Simulation summary

Within RPBE, the (010) surface of RhInSn [Fmmm] is found to have a ΔE_O (RPBE) of 0.71 eV, a RPBE adsorption energy of CO of -0.89 eV and a DFT-RPBE adsorption energy of atomic oxygen minus that of CO of 1.59 eV. Within r2SCAN+rVV10, Na3YCl6 (sodium yttrium chloride) [P-31c] is found to have a calculated density of 2.48 g cm⁻³, an energy above the lowest-energy combination of other phases of 12 meV/atom and an E_coh of 3.92 eV atom⁻¹. Within PBE, HfW intermetallic [Pm-3m] is found to have a calculated density of 16.21 g cm⁻³, an E_coh of 7.20 eV atom⁻¹ and a DOS at EF of 1.62 per eV per atom. The (011) face of Ba2Pt2Cd intermetallic [Immm] was studied in PBE, where its work function φ equals 2.89 eV. Within r²SCAN, KPt2Ga intermetallic [P-3m1] is found to have a magnetic moment per atom of 0.00 μ_B/atom. Within VASP (PBEsol, Makov-Payne), fourfold vacancy beside Mg in HfO2 at Δμ(O) = −2 eV is found to have a thermodynamic trap depth for the first electron of 1.08 eV, a lattice relaxation energy for the first electron of 1.09 eV and a correlation energy U of the defect center of 0.394 eV. Within r²SCAN, LaCuS2 (lanthanum copper sulfide) [P21/c] is found to have a computed minimum direct band gap of 1.54 eV. Within r²SCAN, Heusler Pd2MnSn is found to have a ΔEf of -0.53 eV atom⁻¹. Cu6ZnSn [P-6m2] was studied in r²SCAN, where its ΔEf equals 0.00 eV atom⁻¹. Within the learned potential PET-MAD (on structures that it relaxed and DFT didn't), NaBaBO3 [C2/m] (ion: Na, by: vacancy) is found to have a Na vacancy migration barrier from a machine-learned potential of 0.77 eV and a 3D percolation barrier for sodium vacancy hopping, computed with a machine-learning force field (MLFF) of 3.40 eV. Within r²SCAN, OsAl3 intermetallic [P63/mmc] is found to have a V/N of 15.4 Å3/atom. The (001) face of TlHgAsS3 [Cmce] was studied in r2SCAN+rVV10, where its semilocal ionisation potential IP = E_vac − EV equals 4.78 eV and its electron affinity (semilocal DFT) equals 3.25 eV. Within VASP (PBEsol with hybrid band edges), Cu-doped CdTe (10^20.5 cm⁻³) grown at 900 °C with an anion share of 1 is found to have a log10 of the hole concentration in cm⁻³ of 17.95, an acceptor ionization energy EA of 0.143 eV, a log₁₀(solubility/cm⁻³) of 19.57 and a dopant chemical potential relative to saturation of 0.169 eV. Within r²SCAN, CsRb3Zn2O3(O2) [Cm] is found to have a ΔEf of -1.32 eV atom⁻¹. Within r²SCAN, NiRh2Sb2Te4 [Pmn21] is found to have a V/N of 23.2 Å3/atom. Within r2SCAN+rVV10, against HSE06's band edges, H in an interstitial position in Ba2YGaTe5 (barium yttrium gallium telluride) [Cmc21] is found to have a donor ionization energy of 0.10 eV, an acceptor ionization energy of 0.99 eV and a deepest defect transition level, from the nearer of the VBM and CBM of 0.10 eV. Within r²SCAN, ScCu2 intermetallic [I4/mmm] is found to have a calculated density of 6.42 g cm⁻³, an E_coh of 4.18 eV atom⁻¹ and a DOS at EF of 0.364 per eV per atom. ThAu2 intermetallic [P6/mmm] was studied in r²SCAN, where its magnetic moment per atom equals 0.00 μ_B/atom. Within r²SCAN, K3Na3La4O9 [R3m] is found to have a V/N of 17.5 Å3/atom. Pd2Pt2SeS3 [P-4m2] was studied in r2SCAN+rVV10, where its computed VBM–CBM gap equals 0.00 eV. Within r²SCAN, KHgF3 [Pmma] is found to have a V/N of 16.5 Å3/atom. In the lab, KHgF3 (Cmmm) shows a volume of 17.15 Å³/atom (diffraction). Rh7Si6Te8 [P21/c] was studied in r2SCAN+rVV10, where its ΔEf equals -0.50 eV atom⁻¹. The (331) surface of LuAcAg2 [Fm-3m] was studied in r²SCAN, where its surface energy σ equals 0.92 J m-2. Ca3NdNi4 intermetallic [R-3m] was studied in r²SCAN, where its V/N equals 24.7 Å3/atom. Within r²SCAN, ErPS [Pnma] (remark: 4f moments left out) is found to have a magnetic moment per atom of 0.00 μ_B/atom. tetragonal LiYO2 was studied in rev-vdW-DF2, where its calculated density equals 4.16 g cm⁻³ and its energy above the lowest-energy combination of other phases equals 30 meV/atom. When LiYO2 (phase not stated) is measured, the density is 4.12 g/cm³. SnSb2Te4 [R-3m] was studied in r2SCAN+rVV10, where its calculated density equals 6.37 g cm⁻³, its energy above the lowest-energy combination of other phases equals 0 meV/atom and its E_coh equals 2.90 eV atom⁻¹. Experiment gives it a density of 6.493 g/cm³ (trigonal, calculated from lattice parameters). Within r2SCAN+rVV10, the (102) surface of CaAcTeI3 [P21/m] is found to have a surface energy σ of 0.20 J m-2. BaAuP (barium gold phosphide) [P63/mmc] was studied in r2SCAN+rVV10, where its V/N equals 25.4 Å3/atom. Within r2SCAN+rVV10, Rb2SnCl6 [Fm-3m] is found to have a ΔEf of -1.83 eV atom⁻¹. In the lab, it shows a formation enthalpy of -1529 kJ/mol (powder, 298 K, solution calorimetry). The (001) face of RaPd2P2 (radium palladium phosphide) [P4/mmm] was studied in r²SCAN, where its work function φ equals 1.23 eV. Within r2SCAN+rVV10, YO(OH) [Pnma] is found to have a magnetic moment per atom of 0.00 μ_B/atom.